Fe$_{2}$Ni (Fm-3m, cubic) / MACE-MPA-0 (machine-learned potential) / volume: 14 A^3/atom
LaGe$_{2}$TaO$_{8}$ (I-4m2, tetragonal) / revPBE / volume: 13 A^3/atom
YScGa2N4 (R-3m) / PET-MAD-S 1.6 (machine-learned potential) / volume: 11 A^3/atom
wurtzite ZnS / PET-MAD-S 1.6 (machine-learned potential) / volume: 20 A^3/atom; vs measured: volume = 19.81 Å³/atom (diffraction)
Ti$_{2}$W$_{3}$ (Fmmm, orthorhombic), biaxial ε$_{∥}$ = -0.75%, (010) plane / PET-MAD-S 1.6 (machine-learned potential) / volume: 16 A^3/atom
C54-TiSi$_{2}$ / LDA / volume: 14 A^3/atom; vs measured: volume = 14.14 Å³/atom (diffraction)
PtCu$_{3}$ (C2/m, monoclinic) / MEAM (force field) / volume: 13 A^3/atom
NiSi (Pmmn, orthorhombic) / r²SCAN / volume: 11 A^3/atom; vs measured: NiSi (Pnma): volume = 12.10 Å³/atom (diffraction)
GaAlP$_{2}$ (Cm, monoclinic), biaxial ε$_{∥}$ = +0.8%, (001) plane / PET-MAD-S 1.6 (machine-learned potential) / volume: 21 A^3/atom
Cu$_{2}$MgSiO$_{4}$ (P-3m1, trigonal), under 6 GPa / rigid-ion Morse (force field) / volume: 11 A^3/atom
SnGe$_{7}$ (Cm, monoclinic), under 1 GPa / PET-MAD-S 1.6 (machine-learned potential) / volume: 24 A^3/atom
TiWMo2S8 (P3m1) / PBE+D3(BJ) / volume: 18 A^3/atom